Formula; Space group; Theory; Remark; Result; experiment
Ag2MgSnSe4; P-42m, tetragonal; the RPA on formation and cohesion (on r²SCAN's orbitals); from white Sn; random-phase-approximation (RPA) formation energy -0.58 eV atom⁻¹; -
orthorhombic BeSiN2; -; DFT (r2SCAN); -; V/N 8.3 A^3/atom; volume 8.36 Å³/atom (diffraction)
TaNi2Te2; Pnma, orthorhombic; r²SCAN+rVV10; -; "shear modulus 28 GPa; elastic modulus 72 GPa"; -
ordered Sb2Te1.5Se1.5; Cm, monoclinic; r²SCAN+rVV10; -; "ρ_calc 6.11 g/cc; energy above the lowest-energy combination of other phases 3 meV/atom; energy of cohesion 2.89 eV atom⁻¹"; -